{"formula": "Ti3VC2N2", "sg": "R-3m", "xc": "PET-OMat-S (machine-learned potential)", "remark": "without LO-TO splitting", "maximum zone-center phonon frequency (no LO-TO splitting) [1/cm]": 700}
{"formula": "monoclinic CaHfGeO₅", "sg": "C2/c", "case": "under biaxial strain of +3% in the (001) plane", "xc": "MACE-MPA-0 (machine-learned potential)", "mean atomic volume [Å³ per atom]": 14.2}
{"formula": "orthorhombic Na₂InGaH₄", "sg": "Amm2", "xc": "r²SCAN", "remark": "without LO-TO splitting", "maximum zone-center phonon frequency (no LO-TO splitting) [1/cm]": 1671}
{"formula": "monoclinic NaPS₂", "sg": "C2/c", "xc": "PBEsol", "CBM effective mass [m₀]": 0.43}
{"formula": "hexagonal SiS₂", "sg": "P6₃22", "xc": "PBEsol", "remark": "without LO-TO splitting", "maximum zone-center phonon frequency (no LO-TO splitting) [1/cm]": 617, "measured": "SiS2 (bulk chain structure of edge-sharing tetrahedra, Ibam): highest zone-centre phonon 630 cm⁻¹ (Raman)"}
{"formula": "orthorhombic NbIr₂", "sg": "Cmcm", "xc": "r²SCAN", "room-temperature resistivity [μΩ-cm]": 37.4}
{"formula": "hexagonal CaCdOSe", "sg": "P6₃mc", "xc": "PBEsol", "E_f [eV/atom]": -1.66}
{"formula": "Au2ZnSiTe4", "sg": "I-4", "xc": "PBEsol", "mean atomic volume [Å³ per atom]": 28.6}
{"formula": "hexagonal PtAg₅", "sg": "P6̄2m", "xc": "TM", "D(E) averaged from about 0.2 eV below to about 0.2 eV above E_F [states/eV per atom]": 0.317}
{"formula": "Zn2BN2Cl", "sg": "C2/c", "xc": "PBEsol0", "bulk modulus B_0 [GPa]": 97}
{"formula": "tetragonal B₇NP₆", "sg": "I4̄m2", "case": "under uniaxial strain of -3.6% in the [001] direction", "xc": "HSE06", "average transverse strain [%]": 0.752}
{"formula": "A15 Ta3Au", "sg": "Pm-3n", "case": "-0.5% uniaxial strain along [001]", "xc": "EAM (force field)", "remark": "without LO-TO splitting", "maximum zone-center phonon frequency (no LO-TO splitting) [1/cm]": 200}